DFT results

With GW (G₀W₀@PBE), we obtain for monoclinic C6H6BFO2 (space group P21/c, No. 14) ((010) biaxial strain, ε = +1%) a calculated energy gap of 6.4 eV. With SCAN, we obtain for Mn2FePdNi2 (space group P3m1) a calculated energy gap of 0.0 eV. Calculations on monoclinic NaIn2GaI4 (space group P2/m, No. 10) with DFT-HSE06 yield a calculated energy gap of 1.6 eV. With DFT-PBEsol, we obtain for FeCo15Ni4 (space group P4/mmm) a calculated energy gap of 0.0 eV. With DFT-HSE06, we obtain for tetragonal SrCu4P3 (space group P4/mmm, No. 123) a calculated energy gap of 0.0 eV. In experiments on LiCl (NaCl structure, Fm-3m), the band gap is 9.5 eV (approximate value). With GW (G₀W₀@PBE), we obtain for hexagonal LiCl (space group P63mc, No. 186) a calculated energy gap of 8.8 eV. With LDA+U, we obtain for VF3 (space group Pm-3m) a calculated energy gap of 0.0 eV. Calculations on rhombohedral Hg5Cd2Te7 (space group R-3m, No. 166) with DFT-r2SCAN yield a calculated energy gap of 0.0 eV. With DFT-HSE06, we obtain for monoclinic HfTi2Se6 (space group C2/m, No. 12) (biaxially strained by -2.4% in the (001) plane, cell otherwise fixed) (remark: doubtful) a calculated energy gap of 0.3 eV. Calculations on rhombohedral SnGe11Si2 (space group R3m, No. 160) (P = 4 GPa) with optB88-vdW yield a calculated energy gap of 0.0 eV. Calculations on tetragonal Ca4AuO5 (space group I4/m, No. 87) with r2SCAN+D3(BJ) yield a calculated energy gap of 0.0 eV. Experimentally, unstrained MgCu2O3 (Pmmn) has a band gap of 1.0 eV. With optPBE-vdW, we obtain for MgCu2O3 (space group Pmmn) (+1% uniaxial strain along [100]) a calculated energy gap of 0.0 eV. Calculations on trigonal Ga7AlTe2Se6 (space group P3m1, No. 156) (uniaxial strain ε = -2% along [1-100]) with DFT (LDA) yield a calculated energy gap of 0.7 eV. With DFT-PBEsol, we obtain for trigonal Rb2LiCrI6 (space group P-3m1, No. 164) ((0001) biaxial strain, ε = -0.75%) a calculated energy gap of 1.0 eV. Calculations on La4Pd3Rh (space group P-1) with HISS yield a calculated energy gap of 0.0 eV. Measurements on Ag2CdGeS4 (orthorhombic) find a band gap of 2.32 eV. Calculations on wurtz-stannite Ag2CdGeS4 with PBE0 yield a calculated energy gap of 2.5 eV.